DFT results

α-cristobalite silicon(IV) oxide, (001) surface plane, 7.1 Å thick film | PBE | IP 8.1 eV [measured: SiO2 (amorphous): ionisation energy = 9.4 eV]
Li2VBiO6 [R3, rhombohedral] | PBEsol | E_f -1.8 eV per atom
alpha-aluminum(III) oxide, (10-11) surface plane, 9.9 Å thick film | PBE | γ_surf 2.0 J/m² [measured: Al2O3 (R-3c): mean surface energy = 1 J/m² (from equilibrium with liquid nickel, sessile drop)]
HfTiO4 [C2/m], (100) surface, 6.1 Å film | MACE-MPA-0 (machine-learned potential) | γ_surf 1.5 J/m²
PdNiGeSi [Pmc21, orthorhombic], (010) surface plane, 17.7 Å thick film | LDA | work function 4.6 eV
Cs2PtH3F3 [Fmm2], (110) surface, 12.4 Å film | PBEsol | computed direct gap Eg,dir 2.492 eV
rhombohedral potassium metaniobate [R3m, rhombohedral] | r2SCAN | a-axis lattice constant 5.681 Å | unit cell dimension c 6.985 Å
RuCo3GeSi3 [R3, rhombohedral], Pt at the Ru position, 1-in-4 replacement | PBE | substitution energy 0.3 eV
indium(II) telluride, two-dimensional crystal | r2SCAN | E_vac − E_CBM 3.8 eV
Cu4OS [P-43m, cubic], (110) surface plane, 9.6 Å thick film | PBE+U+D3(BJ) | E_vac − E_CBM 5.0 eV
As, Te substituting for As in a sheet, under +2% of biaxial strain in its plane, 1 in 32 | PBEsol (remark: doubtful) | total magnetic moment per cell 0.493 μ_B | maximum atom-resolved spin moment 0.079 μ_B
Sc4AlInN6 [C2, monoclinic] | PET-OMat-S (machine-learned potential) | Hill shear modulus 124.4 GPa | VRH Young's modulus 307.6 GPa | maximum zone-centre vibrational frequency of the computational cell 631.0 cm^-1 | mixing energy relative to Sc2InN3 and Sc2AlN3 in the C2/m structure 17.91 meV per atom
Y3AlO6 [R3, rhombohedral], Zn at the Al position, 1-in-4 replacement | mBJ | total magnetic moment per cell 1 μ_B | maximum atom-resolved spin moment 0.173 μ_B
2H-tungsten(IV) telluride, two-dimensional crystal, N = 2 layers | MS2 | orientationally averaged effective hole mass (harmonic average) 0.400 m_0
BeGeAs2 [R3m, rhombohedral], (11-20) surface plane, 5.7 Å thick film | LDA | work function 5.5 eV
Al2NP [P3m1, trigonal], (11-20) surface plane, 7.0 Å thick film | LDA | E_vac − E_CBM 3.9 eV
ordered Ga0.5Al0.5N [Pmn21, orthorhombic] | PBE | Debye temperature (elastic) 728.1 K
ScInGaAlO6 [R3] | LAK (remark: doubtful) | orientationally averaged effective hole mass (harmonic average) 3.054 m_0
marcasite-type ruthenium diphosphide, neutral P vacancy defect, P-rich environment, 24 atoms per supercell | PBEsol | defect formation energy 3.8 eV
Bi2In2As3Br3, sheet | LDA (remark: doubtful) | E_vac − E_CBM 5.4 eV
anatase-type zirconium(IV) oxide, (001) surface plane, 10.8 Å thick film | HSE06@PBE | computed direct gap Eg,dir 5.229 eV [measured: bulk ZrO2 (monoclinic, P21/c): smallest direct gap = 5.3 eV (electron energy loss spectroscopy)]
hexagonal niobium disilicide | PBE | near-Fermi-level density of states (DOS, window half-width ≈ 0.4 eV) 0.332 states/eV per atom
VNbC2 [R-3m, rhombohedral], (10-10) surface plane, 3.5 Å thick film | PBE | near-Fermi-level density of states (DOS, window half-width ≈ 0.2 eV) 0.583 states/eV per atom
Eu3Zn6As4P2 [C2/m, monoclinic] | PBEsol | E_f -0.7 eV per atom